Formula	Space group	Case	expt.	Functional	Remark	Result
Na2PdC2	P-3m1	at 5 GPa	Na2PdC2 (P-3m1) at ambient pressure: smallest direct gap 2.09 eV (powder, diffuse reflectance)	BLYP	-	calculated minimum direct band gap 1.048 eV
NbOCl3	P-421m	+2.4% uniaxial strain along [100]	unstrained NbOCl3 (P-421m): volume 23.43 Å³/atom (diffraction)	PET-OMat-S+D3(BJ) (machine-learned potential)	-	mean atomic volume 23.7 Å3/atom
CeSm	P4/mmm	-	-	PET-OMat-S (machine-learned potential)	-	bulk elastic modulus 29 GPa
BrC2IY2	-	freestanding sheet	-	DFT (PBEsol)	doubtful	work function 4.62 eV